Computed values

We ran PBEsol on Mg₂AsF in R-3m (at a pressure of 10 GPa) and found that its a-axis lattice constant is 4.691 angstrom, its unit-cell parameter c is 9.075 angstrom, its theoretical density is 4.105 g/cm3 and its mean nearest-neighbour (NN) spacing is 2.133 angstrom. When KNaCoO2 in Cccm is calculated with PBE+U, the a-axis lattice constant is 9.339 angstrom, the b-axis lattice constant is 9.802 angstrom and the unit-cell parameter c is 6.718 angstrom. When Ti₇CN₆ in R-3m (-2.4% strain applied along the [1-100] axis) is calculated with r2SCAN, the a-axis lattice constant is 2.952 angstrom, the unit-cell parameter c is 51.80 angstrom, the theoretical density is 5.414 g/cm3, the mean nearest-neighbour (NN) spacing is 2.093 angstrom, the shortest C–neighbor distance in the first coordination shell is 2.098 angstrom and the distance from C to its farthest first-shell neighbor is 2.119 angstrom. When VWN₂ (vanadium tungsten nitride) in Pmn2₁ (biaxially strained by +1.5% in the (001) plane) is calculated with r2SCAN, the a-axis lattice constant is 3.109 angstrom, the b-axis lattice constant is 5.411 angstrom, the unit-cell parameter c is 5.459 angstrom, the theoretical density is 9.503 g/cm3, the mean nearest-neighbour (NN) spacing is 1.933 angstrom and the shortest V–neighbor distance in the first coordination shell is 1.907 angstrom. We ran PBEsol on a sheet of PbSe and found that its a-axis lattice constant is 4.322 angstrom, its mean nearest-neighbour (NN) spacing is 2.786 angstrom, its thickness d from the bottommost to the topmost atom is 2.826 angstrom, its shortest Pb–neighbor distance in the first coordination shell is 2.786 angstrom and its distance from Pb to its farthest first-shell neighbor is 3.057 angstrom. When TaW₂MoS₈ (tantalum tungsten molybdenum sulfide) in P3m1 is calculated with r²SCAN+D3(BJ), the a-axis lattice constant is 3.208 angstrom, the unit-cell parameter c is 24.62 angstrom, the theoretical density is 6.819 g/cm3, the mean nearest-neighbour (NN) spacing is 2.419 angstrom, the shortest S–neighbor distance in the first coordination shell is 2.409 angstrom and the distance from S to its farthest first-shell neighbor is 2.440 angstrom. We ran PBE on Si2GeO6 in C222 (+3% biaxial strain in the (001) plane) and found that its a-axis lattice constant is 5.322 angstrom, its b-axis lattice constant is 9.376 angstrom, its unit-cell parameter c is 5.481 angstrom, its theoretical density is 2.730 g/cm3, its mean nearest-neighbour (NN) spacing is 1.646 angstrom and its shortest Si–neighbor distance in the first coordination shell is 1.631 angstrom. When a 2D form of TaNbMo₂Se₈ (tantalum niobium molybdenum selenide) (uniaxially strained in-plane by +1.5%, normal to a shortest lattice vector) is calculated with PBE, the a-axis lattice constant is 6.787 angstrom, the b-axis lattice constant is 11.99 angstrom, the mean nearest-neighbour (NN) spacing is 2.570 angstrom, the thickness d from the bottommost to the topmost atom is 3.348 angstrom, the shortest Se–neighbor distance in the first coordination shell is 2.560 angstrom and the distance from Se to its farthest first-shell neighbor is 2.619 angstrom. When SrPbTiSnO6 in Pmm2 is calculated with LDA, the a-axis lattice constant is 5.557 angstrom, the b-axis lattice constant is 5.566 angstrom, the unit-cell parameter c is 4.043 angstrom, the theoretical density is 7.401 g/cm3, the mean nearest-neighbour (NN) spacing is 2.046 angstrom and the shortest Sr–neighbor distance in the first coordination shell is 2.638 angstrom. When KBi2 (Fd-3m) is measured, a = 9.522 Å. We ran PBEsol on C15 KBi₂ and found that its a-axis lattice constant is 9.451 angstrom, its theoretical density is 7.193 g/cm3 and its mean nearest-neighbour (NN) spacing is 3.534 angstrom. We ran rev-vdW-DF2 on Ge₂SbAlTe₅ in P3m1 (biaxially strained by +2% in the (0001) plane) and found that its a-axis lattice constant is 4.267 angstrom, its unit-cell parameter c is 16.51 angstrom, its theoretical density is 5.945 g/cm3, its mean nearest-neighbour (NN) spacing is 2.929 angstrom, its shortest Te–neighbor distance in the first coordination shell is 2.818 angstrom and its distance from Te to its farthest first-shell neighbor is 3.250 angstrom. When MnP2FeO6 in R3 is calculated with PBE, the a-axis lattice constant is 5.624 angstrom, the unit-cell parameter c is 17.16 angstrom, the theoretical density is 2.847 g/cm3, the mean nearest-neighbour (NN) spacing is 1.659 angstrom, the shortest Mn–neighbor distance in the first coordination shell is 2.026 angstrom and the distance from Mn to its farthest first-shell neighbor is 2.026 angstrom. When In₂Ga₃AlN₆ (indium gallium aluminum nitride) in Cm is calculated with PBEsol, the a-axis lattice constant is 17.27 angstrom, the b-axis lattice constant is 3.273 angstrom, the unit-cell parameter c is 5.281 angstrom, the theoretical density is 6.115 g/cm3, the mean nearest-neighbour (NN) spacing is 1.960 angstrom and the β angle of the conventional unit cell is 90.06 °. When RuCo2Ni2Si10 in I4mm (-0.75% biaxial strain in the (001) plane) is calculated with PBEsol, the a-axis lattice constant is 3.756 angstrom, the unit-cell parameter c is 27.70 angstrom, the theoretical density is 5.245 g/cm3, the mean nearest-neighbour (NN) spacing is 2.305 angstrom, the shortest Ni–neighbor distance in the first coordination shell is 2.294 angstrom and the distance from Ni to its farthest first-shell neighbor is 2.350 angstrom. Measurements on Li2MnO3 (C2/m) find a = 4.938, b = 8.542, c = 5.032 Å (synchrotron powder XRD, on the paper's own axes). When layered Li₂MnO₃ in C2/m is calculated with PBE+U, the a-axis lattice constant is 4.993 angstrom, the b-axis lattice constant is 8.630 angstrom, the unit-cell parameter c is 5.071 angstrom and the β angle of the conventional unit cell is 109.5 °. Experiment gives NiAs2O4 (P42/mbc) a = 8.237, c = 5.631 Å (tetragonal). When NiAs₂O₄ in P4₂/mbc is calculated with PBEsol, the a-axis lattice constant is 8.156 angstrom, the unit-cell parameter c is 5.660 angstrom, the theoretical density is 4.807 g/cm3 and the mean nearest-neighbour (NN) spacing is 1.831 angstrom.